At the HISS level, the (010) facet of K2AgVS4 (potassium silver vanadium sulfide) (Fddd, orthorhombic) (12.8 Å thin film) shows a conduction band minimum below the vacuum level of 3.38 eV.

At the HSE06 level, a neutral Cd vacancy (site 2 of 2) in Cd2HgS3 (P63mc) (36-atom cell) (remark: doubtful) shows a total spin moment ms of the cell of 0.500 μ_B and a largest on-site spin moment of 0.057 μ_B.

At the revTPSS level, the (100) facet of PbSnO3 (lead metastannate) (C2/m, monoclinic) (18.8 Å thin film) (remark: doubtful: it includes the strain energy of another functional's geometry) shows a surface energy γ of 0.27 J/m^2.

At the r²SCAN level, AuIn6Bi2 (P2/m) shows a computed band gap Eg of 0.00 eV.

According to DD-PBE0, H at the O position (4-fold site) in o-hafnium oxide (Pca2_1, orthorhombic) (on 1 of 16 sublattice sites) has a computed maximum bandgap in the neighbourhood of the Fermi energy of 3.833 eV, a computed ε(lowest unoccupied) − ε(highest occupied) of 1.522 eV, a total spin moment ms of the cell of 1 μ_B and a largest on-site spin moment of 0.192 μ_B. As measured, undoped HfO2 (phase not stated) has a band gap of 6.0 eV.

According to LDA, a thin (11-20)-oriented layer of Rb2K2BeAs2 (rubidium potassium beryllium arsenide) (ca. 8 Å thick, in the ordered crystal's own setting) has an E_vac − EF of 2.87 eV.

At the HSE06 level, Zr5NbC6 (zirconium niobium carbide) (C2/m, monoclinic) shows a density of states N(E) averaged over approximately EF ± 0.4 eV of 0.159 states/eV per atom.

According to PET-MAD-S 1.6 (machine-learned potential), pyrite-type palladium diarsenide has an atomic volume of 18.5 Å³ per atom. In the lab, PdAs2 (Pa-3) shows a volume of 17.87 Å³/atom (diffraction).

According to MACE-MPA-0 (machine-learned potential), a neutral Au vacancy in V2Co2Au (P4/mbm) (30-atom cell, from the pure elements) has an energy of formation of 1.98 eV.

At the r²SCAN level, BaCaCu8P4 (barium calcium copper phosphide) (C2/m, monoclinic) shows a density of states N(E) averaged over approximately EF ± 0.4 eV of 0.341 states/eV per atom and a mixing enthalpy with respect to Cmmm BaCu4P2 and Cmmm CaCu4P2 of 29.58 meV atom⁻¹.

According to MACE-MPA-0 (machine-learned potential), Te at the P position (next to 6 Ru and 3 Ti) in TiRuP (titanium ruthenium phosphide) (P31m, trigonal) (on 1 of 9 sublattice sites) has a substitutional energy of 2.49 eV.

At the HSE06 level, the neutral Ga vacancy (site 1 of 3) in Ga5AlN6 (gallium aluminum nitride) (C222, orthorhombic) (24-atom supercell, referenced to the pure elements) (remark: doubtful: it includes the strain energy of another functional's geometry) shows an energy of formation of 7.12 eV.

According to HSE06, Au at the Cu position (next to 7 Cu, 2 Ni and 3 Zn) in NiCu7Zn4 intermetallic (P-1, triclinic) (on 1 of 14 sublattice sites) (remark: doubtful: it includes the strain energy of another functional's geometry) has a substitutional energy of -0.16 eV.

According to r²SCAN, the neutral K vacancy in KPdH (potassium palladium hydride) (Cmcm, orthorhombic) (36-atom supercell) has a maximum host-atom displacement Δr_max of 0.273 Å.

According to PBEsol, CsBiN (cesium bismuth nitride) (C2/m, monoclinic) has a density of states N(E) averaged over approximately EF ± 0.4 eV of 0.575 states/eV per atom.

According to HSE06, neutral antisite Al on the As sublattice (site 6 of 6) in GaAl2As3 (gallium aluminum arsenide) (Pm, monoclinic) (24-atom supercell, referenced to the pure elements) (remark: doubtful: it includes the strain energy of another functional's geometry) has an energy of formation of 3.80 eV.